compound & space group & case & functional & remark & result & measured \\
\hline
HfN₃Zr₂ & P3̄m1 & - & LDA & - & near-Fermi-level density of states (DOS, window half-width ≈ 0.4 eV) 0.302 states/eV per atom; Hill-averaged shear modulus GH 172.5 GPa; polycrystalline Young's modulus (Hill) 431.9 GPa; elastic stiffness constant C11 510.2 GPa; elastic stiffness constant C12 159.8 GPa; elastic stiffness constant C13 201.7 GPa & - \\
Fe3CoNi2Sn6 & Cmmm & - & PBE & - & near-Fermi-level density of states (DOS, window half-width ≈ 0.4 eV) 0.709 states/eV per atom; spin polarisation near the Fermi level -10.29 %; largest single-site spin moment (m_max) 2.179 μB; alloy formation enthalpy from the P6/mmm parent compounds FeCoSn₂ and FeNiSn₂ -2.518 meV per atom & - \\
rutile VO2 & P42/mnm & - & MACE-MPA-0 (machine-learned potential) & doubtful: it relaxed to a cell whose proportions differ from the given one's by over 8% & atomic volume 10 Å³ per atom & volume = 9.77 Å³/atom (diffraction) \\
As₃Ga₂In₄P₃ & Cm & - & PET-OMat-S+D3(BJ) (machine-learned potential) & - & atomic volume 25 Å³ per atom & - \\
ordered Sn₀.₅Ge₀.₅SSe & Pm & sheet, 3 layers & PBE+D3(BJ) & doubtful & CBM depth below vacuum 5.4 eV & - \\
AsGa₂N & P4̄m2 & - & PBEsol & - & bulk modulus 108 GPa & - \\
Hf₃NbS₈ & - & sheet & PBE & doubtful & near-Fermi-level density of states (DOS, window half-width ≈ 0.4 eV) 0.387 states/eV per atom & - \\
Co₂SnZn & P4/mmm & (110)-oriented surface, 4.3 Å film & PBEsol & - & surface energy 1.2 J/m^2 & - \\